Computed values

| Compound | Symmetry | Case | experiment | Functional | Remark | Result |
|---|---|---|---|---|---|---|
| Tl2HSBr | P21/m | - | - | DFT (r2SCAN) | without LO-TO splitting | maximum zone-center phonon frequency (no LO-TO splitting) 2620 cm⁻¹ |
| intermetallic WGa2 | R-3m | - | - | hybrid DFT (HSE06) | - | cell volume per atom 16.5 A^3/atom |
| intermetallic NiAl7 | C2/m | - | - | DFT (r2SCAN) | - | bulk resistivity at room temperature 8.6 uOhm cm |
| white P | P-1 | at 0.5 GPa | P (orthorhombic A17 black phosphorus, Cmce) at ambient pressure: highest zone-centre phonon 467 cm⁻¹ (Raman) | PET-MAD-S 1.6+D3(BJ) (machine-learned potential) | without LO-TO splitting | maximum zone-center phonon frequency (no LO-TO splitting) 623 cm⁻¹ |
| BaMgO2 (barium magnesium oxide) | P3121 | - | - | MACE-MPA-0+D3(BJ) (machine-learned potential) | - | formation energy -2.77 eV/atom |
| Sr3As2 | P-3m1 | - | - | M08-HX | - | computed band gap 2.89 eV |
| HfTi2S3 (hafnium titanium sulfide) | P-62c | - | - | hybrid DFT (HSE06) | - | computed band gap 0.00 eV |
| LiNi2P2 (lithium nickel phosphide) | I4/mmm | +4.5% (001) biaxial strain, out-of-plane dimension fixed | - | PET-OMat-S (machine-learned potential) | - | frequency of the lowest Γ-point optical mode (negative values denote imaginary frequencies) 119.8 cm⁻¹ |
| BaLa2ZnSe5 (barium lanthanum zinc selenide) | I4/mcm | - | - | DFT (r2SCAN) | - | crystallographic density D_x 5.881 g/cm3; ⟨d_NN⟩ 2.734 Å; unit cell dimension a 8.313 Å; lattice parameter c 14.31 Å; mean distance between the Se site and its first-shell neighbors 2.763 Å |
| BaO8P2Si | C2/m | - | - | GW (G0W0 from HSE06) | - | computed smallest direct gap 8.726 eV |
| ordered In0.75Ga0.25Sb0.5As1.5 | P3m1 | - | - | DFT (r2SCAN) | - | formation energy -0.09 eV/atom |
| RbCN | Pmmn | - | - | DFT-LDA | without LO-TO splitting | maximum zone-center phonon frequency (no LO-TO splitting) 2125 cm⁻¹ |